Calculated properties

Task: estimate the PET-OMat-S (machine-learned potential) result for As substituting for C (site 5 of 6) in TaSiC2 (P3m1) (1 in 18).
Answer: energy of substitution 1.01 eV

Q: What does PBEsol give for LaYCo4Au4As4 (Pm)?
A: The formation energy is -0.35 eV/atom.

In experiments on BaMnO3 (P63/mmc), the ordered moment is 1.31 μB (for Mn, 1.7 K, neutron powder diffraction).
Q: What does LAK give for 2H-barium manganite (No. 194)?
A: The maximum site-projected spin moment is 2.825 Bohr magnetons.

Task: estimate the SevenNet-l3i5 (machine-learned potential) result for MgSnBi2 (R3m).
Answer: B0 24 GPa